[r²SCAN] CGeSi (No. 1), Pb substitutional on Ge (site 3 of 4), 1 out of 8: substitution energy = 1.34 eV
[HSE] rubidium strontium chloride RbSrCl3 (No. 127): shear modulus (Hill average) = 9.84 GPa, Young's modulus (Hill average) = 25.60 GPa, elastic constant C11 = 28.09 GPa, elastic constant C12 = 18.91 GPa, elastic constant C13 = 11.10 GPa, elastic constant C33 = 58.10 GPa
[r²SCAN] Fr2AgBiCl6 (Fm-3m), neutral Fr vacancy, 30-atom cell, from the pure elements: formation energy = 4.82 eV
[HSEsol] shcherbinaite (vanadium pentoxide), (100) surface plane, slab thickness = 7.1 Å: calculated smallest direct gap = 3.569 eV; vs experiment: bulk V2O5 (Pmmn): smallest direct gap = 2.3 eV (powder, diffuse reflectance)